Compound  Space group  System  Method  Remark  Atomic volume [A^3/atom]  experimental value
Sr2FeO2F2  I4/mmm  -  HSE06  -  14.9  -
Sr2IrH5  I4mm  -  r2SCAN  -  13.9  -
La4ZnIn  P4/mmm  -  optB88-vdW  -  31.2  -
LaCr2Si2C  P4/mmm  uniaxial strain ∥ [001]: -1%  r2SCAN+rVV10  -  14.3  -
NbPd6Sb  P4/mmm  -  PBEsol  -  15.4  -
Na3LiSr2O4  Cm  -  SevenNet-0 (machine-learned potential)  -  15.1  -
MgCd2ZnTe4  R3m  -  WC  -  32.8  -
Be4ZrTi  Immm  (001)-plane biaxial strain: +0.5%  HSE06  -  12.5  -
CuAg2  Fmmm  -  HISS  doubtful: the cells may differ in a second way, such as a distortion that only some of them made, so their differences needn't come from the stated change  15.9  -
CsAlSi  P63/mmc  -  PBEsol  -  31.8  -
AgAlO2  P63/mmc  uniaxial strain ∥ [0001]: +2%  LDA  -  10.8  unstrained AgAlO2 (P63/mmc): volume 11.09 Å³/atom (diffraction)
GeSi5C5Sn  P3m1  (0001)-plane biaxial strain: +1.6%  HSE06  -  12.8  -
Al3Rh3NiPd2Zn3  Imm2  -  HISS  -  13.1  -
SrZn2As2  P-3m1  -  PBEsol  -  21.9  -
AuIn5  P4/mmm  -  MS-B86bl  -  24.1  -
GeCu2O4  Fddd  (110)-plane biaxial strain: +2%  PBEsol  doubtful: it relaxed to a cell whose proportions differ from the given one's by over 8%  11.2  -